Simulation summary

At the DFT (PBE) level, GeSi3C3Sn (Pmm2) shows a distance from silicon to the furthest atom in its first coordination sphere of 1.928 Å. According to MACE-MPA-0 (machine-learned potential), NaBiRu₂O₆ (R3) has an E_f of -1.24 eV atom⁻¹. At the DFT (PBE) level, rutile germanium dioxide (P4₂/mnm) (under biaxial strain of +2% in the (100) plane) (remark: doubtful) shows an average electronic part of the relative permittivity of 4.848 and a n∞ (orientational average) of 2.202. In the lab, unstrained GeO2 (P42/mnm) shows an electronic permittivity of 4.1 (in the basal plane). In the lab, unstrained GeO2 (tetragonal, rutile, P42/mnm) shows a refractive index of 2.05. At the PBE+D3(BJ) level, ordered In₀.₂₅Ga₀.₇₅Se₀.₇₅S₀.₂₅ (P3m1) (under biaxial strain of +1.5% in the (0001) plane) shows a directionally averaged hole effective mass (harmonic mean) of 0.188 m_0, an elastic strain energy of 3.279 meV/atom and a mean in-plane stress σ∥ (positive = tensile) of 1.458 GPa. At the SevenNet-0 (machine-learned potential) level, BaPbTi₂O₆ (I4mm) ((110) biaxial strain, ε∥ = +2%, ε⊥ = 0) shows an elastic strain energy of 5.240 meV/atom and a mean in-plane stress σ∥ (positive = tensile) of 2.765 GPa. At the DFT (PBEsol) level, Pd4GeSi (P-6m2) (at 6 GPa) shows an a-axis length of 4.185 Å, a c of 5.464 Å, a calculated density of 10.55 g/cc, an average nearest-neighbor distance ⟨dNN⟩ of 2.510 Å and an average first-shell bond length around the Pd site of 2.707 Å. At the DFT (PBEsol) level, ordered In₀.₅Ga₀.₅P (Pmn2₁) (uniaxial strain ε = +2% along [100]) shows a cell volume per atom of 22.8 Å³ per atom. At the PBE+rVV10L level, Mn₃Ge (Pm3̄m) (remark: doubtful: it includes the strain energy of another functional's geometry) shows an E_f of -0.06 eV atom⁻¹. According to DFT (PBEsol), aluminum nitride (Fm3̄m) (under biaxial strain of +1% in the (111) plane) has a static k value of 19.4. Experiment gives unstrained AlN (P63mc) a static permittivity of 8.7 (at 10 GHz). At the GFN1-xTB (tight binding) level, RuCo2Ni2Si10 (R3m) (at 3 GPa) shows a cell volume per atom of 14.4 Å³ per atom. At the DFT (PBEsol) level, ordered Sr₀.₅Ca₀.₅MnO₃ (Fm3̄m) (remark: not the ground state) shows a B0 of 191 GPa. According to PET-OMat-S+D3(BJ) (machine-learned potential), hexagonal cadmium telluride (at 1.5 gigapascals) has a minimum optical phonon frequency ω_min at the Γ point (imaginary modes negative) of 18.42 cm-1.